HSE06 hybrid DFT predicts that Pb4SnS4Te in I4mm (+1% uniaxial strain along [100]) has a calculated band gap of 0.8 eV.
HSE06 hybrid DFT predicts that Ag2ZnSiS4 in Pc has a calculated band gap of 3.0 eV. In experiments on it, the optical gap is 3.28 eV.
DFT (PBEsol) predicts that Ti4CuAl in P4/mmm (-0.75% biaxial strain in the (110) plane) has a DOS near EF (about ±0.2 eV) of 0.917 states/eV per atom, a strain energy of 1.061 meV per atom and a mean in-plane normal stress in the tension-positive convention of -1.225 GPa.
MGGAC predicts that Bi2O6PtSn in R3, No. 146 (cell parameters taken from PtIn2SnO6) has a DOS near EF (about ±0.2 eV) of 0.401 states/eV per atom.
SOGGA predicts that As4Ca3Zn2 in C2/m, No. 12 has a mean atomic volume of 21 Å^3/atom.
WC predicts that ScSiGe in Cmcm (remark: doubtful) has a DOS near EF (about ±0.2 eV) of 0.376 states/eV per atom.
DFT-LDA predicts that zinc-blende Si0.5Sn0.5 has a mean atomic volume of 26 Å^3/atom.
r2SCAN meta-GGA gives CoCrPPt4 in P4/mmm, No. 123 (remark: doubtful) an elastic modulus C44 of 65.46 GPa, a VRH Poisson's ratio of 0.334, an aggregate compressional wave velocity VP of 4.563 km/s, a polycrystalline transverse sound velocity of 2.278 km/s and a Debye temperature from elastic constants of 311.2 K.
DFT (PBEsol) gives F6RhZn in P-3, No. 147 a mean atomic volume of 12 Å^3/atom.
r2SCAN meta-GGA gives full-Heusler Co2GaZr (+1% biaxial strain parallel to (001)) a mean atomic volume of 14 Å^3/atom.
PBEsol+SOC gives LaO3V in Imma, No. 74 a DOS near EF (about ±0.2 eV) of 0.745 states/eV per atom, a largest atomic spin magnetic moment of 1.256 μ_B and a maximum absolute site-resolved orbital moment m_orb of 0.034 μ_B. Experimentally, LaO3V (distorted perovskite) has an ordered moment of 1.3 μB (for V, 4.2 K, neutron diffraction).
r2SCAN meta-GGA gives In3Ga4P6As in Cm (-1.5% biaxial strain in the (100) plane) an a-axis lattice constant of 17.68 Å, a b-axis lattice constant of 3.945 Å, a cell parameter along the c axis of 9.686 Å, a crystal density of 4.686 g/cm^3, a mean nearest-neighbour distance of 2.391 Å and a shortest P nearest-neighbour distance of 2.329 Å.
DFT-LDA predicts that CGaW2 in P6_3/mmc, No. 194 (cell parameters taken from Cr2GaC) has a calculated band gap of 0.0 eV.
AM05 gives Cu2In in C2/m, No. 12 a DOS near EF (about ±0.2 eV) of 0.247 states/eV per atom and a total-energy difference E − E_P63/mmc of -14.89 meV per atom.
EAM (force field) predicts that Pd8Zr in I4/mmm, No. 139 (under an applied pressure of 2 GPa) has a mean atomic volume of 16 Å^3/atom.
DFT (PBEsol) predicts that IKNiO6 in P312, No. 149 (uniaxial [0001] strain of +1.2%) has a photon energy at which the absorption coefficient reaches 10 μm⁻¹ of 1.530 eV, a reflectance R at λ = 589 nm of 23.56 %, a refractive index at a wavelength of 589 nm of 2.535, an absorption index k at 589 nm of 0.877, a refractive index at a wavelength of 193 nm of 1.261 and an absorption index k at 193 nm of 0.164.
HSE06 hybrid DFT gives Ag2CuMn3 in Pm, No. 6 a DOS near EF (about ±0.2 eV) of 0.316 states/eV per atom, a spin polarisation near the Fermi level of 13.59 % and a largest atomic spin magnetic moment of 4.628 μ_B.
r2SCAN meta-GGA gives Au2U in P6/mmm, No. 191 (remark: not the ground state; doubtful: it relaxed to a cell whose proportions differ from the given one's by over 8%) a DOS near EF (about ±0.2 eV) of 0.907 states/eV per atom, a ⟨vF⟩ of 3.009 10⁵ m/s, a spin polarisation near the Fermi level of 29.69 % and a largest atomic spin magnetic moment of 2.276 μ_B. Experiment gives Au2U (P6/mmm) an ordered moment of 1 μB (for U, 2 K, magnetometry and neutron diffraction).
rigid-ion Morse (force field) gives GeMg6O8 in Fm-3m, No. 225 (-1.6% biaxial strain parallel to (001)) a mean atomic volume of 10 Å^3/atom.
DFT (PBEsol) predicts that LaZn2 in Imma, No. 74 has an a-axis lattice constant of 4.605 Å, a b-axis lattice constant of 7.523 Å, a cell parameter along the c axis of 7.283 Å, a crystal density of 7.100 g/cm^3, a mean nearest-neighbour distance of 2.755 Å and a shortest Zn nearest-neighbour distance of 2.580 Å. When it is measured, a = 4.677, b = 7.615, c = 7.749 Å (diffraction, on the paper's own axes).
MS0 gives AuF6Ni in R-3, No. 148 a DOS near EF (about ±0.4 eV) of 0.367 states/eV per atom, a spin polarisation near the Fermi level of -85.73 % and a largest atomic spin magnetic moment of 1.625 μ_B.
r2SCAN meta-GGA gives MgNi4Ti3 in R-3m, No. 166 a mean atomic volume of 13 Å^3/atom.
N12-SX gives N2Se2Sr5 in C2/m, No. 12 (under an applied pressure of 8 GPa) a calculated band gap of 1.8 eV.
rVV10 gives FeNTi in P4/nmm, No. 129 (parallel spin alignment) a net spin moment of 0.6 Bohr magnetons per atom.
vdW-DF-cx predicts that chalcopyrite AgAlS2 (under an applied pressure of 2 GPa) has a mean atomic volume of 21 Å^3/atom. Measurements on AgAlS2 (I-42d) at ambient pressure find a volume of 20.80 Å³/atom (diffraction).
r2SCAN meta-GGA gives V3Co7 in C2/m (+1% biaxial strain in the (100) plane, other dimensions held) a DOS near EF (about ±0.2 eV) of 0.891 states/eV per atom, a strain energy of 4.060 meV per atom and a mean in-plane normal stress in the tension-positive convention of 5.903 GPa.
PET-OMat-S (machine-learned potential) predicts that CoNi2PtSi5 in Imm2, No. 44 has a frequency of the lowest Γ-point optical mode (negative values denote imaginary frequencies) of 28.33 1/cm.
DFT (PBEsol) gives GeS3Sr2 in C2/c, No. 15 (cell parameters taken from Sr2SnS3) (remark: doubtful) a me* of 0.63 m0.
optPBE-vdW gives GdMn2Si2 in I4/mmm (+1.6% biaxial strain in the (001) plane, other dimensions held) a net spin moment of 2.1 Bohr magnetons per atom. When unstrained GdMn2Si2 (ThCr2Si2 type, I4/mmm) is measured, the saturation moment per atom is 0.874 μB (powder, 4.2 K, at 20 kOe, Faraday method).
HSE06 hybrid DFT gives LaPd5 in F-43m, No. 216 a formation energy of -0.6 eV/atom.
DFT (PBEsol) predicts that Be4CdS6Sn in P2/m, No. 10 has a Debye temperature from elastic constants of 435.9 K.
MACE-MPA-0 (machine-learned potential) gives Co2Ga3Ni in P4/mmm, No. 123 (remark: doubtful: it relaxed to a cell whose proportions differ from the given one's by over 8%) an elastic modulus C44 of 92.81 GPa, a VRH Poisson's ratio of 0.338, an aggregate compressional wave velocity VP of 5.318 km/s, a polycrystalline transverse sound velocity of 2.633 km/s and a Debye temperature from elastic constants of 383.1 K.